First-principles data

Q: What does DFT (r2SCAN) give for a neutral Cu vacancy in Ag5CuSn2 (space group Fmm2) (32-atom cell)?
A: The DOS within ~0.4 eV of EF is 0.283 states/eV per atom.

Q: What does DFT (PBEsol) give for Sc2GeTe (space group R3m)?
A: The cell length a is 3.960 Å, the cell parameter along the c axis is 20.05 Å, the crystal density is 5.307 g/cm³, the nearest-neighbor distance averaged over all atoms is 2.760 Å and the minimum interatomic distance is 2.676 Å.

Q: What does hybrid DFT (HSE06) give for CaCd2TeO6 (space group #146)?
A: The mean atomic volume is 13.2 Å^3/atom.

Q: What does SCAN+rVV10 give for 1T-platinum disulfide?
A: The mean atomic volume is 18.9 Å^3/atom.
In experiments on it, the volume is 18.26 Å³/atom (diffraction).

Task: estimate the hybrid DFT (HSE06) result for Nb4NiAs (space group P4/mcc).
Answer: DOS within ~0.4 eV of EF 0.588 states/eV per atom

Q: What does r²SCAN+rVV10 give for W at the Mo position in MoVSe2Te2 (space group #156) (1 in 4)?
A: The DOS within ~0.4 eV of EF is 0.228 states/eV per atom, the spin polarization around the Fermi energy is 13.76 %, the total spin moment ms of the cell is 3.959 Bohr magnetons and the maximum local spin moment is 1.125 Bohr magnetons.

Q: What does DFT (PBEsol) give for the Hf-Nb-Sn compound HfNb2Sn (space group #11)?
A: The DOS within ~0.2 eV of EF is 0.846 states/eV per atom, the isotropic shear modulus μ (Hill approximation) is 32.91 GPa, the modulus of elasticity (Hill average) is 91.93 GPa, the polycrystalline Poisson's ratio ν (Hill average) is 0.397, the longitudinal wave speed cL in a polycrystal is 4.342 km/s and the transverse sound velocity vt of the polycrystalline aggregate is 1.797 km/s.

Q: What does DFT (PBEsol) give for the (110) face of Mg-Ni-Zn compound Mg5NiZn4 (space group #123) (4.5 Å film) (remark: doubtful)?
A: The DOS within ~0.2 eV of EF is 0.453 states/eV per atom.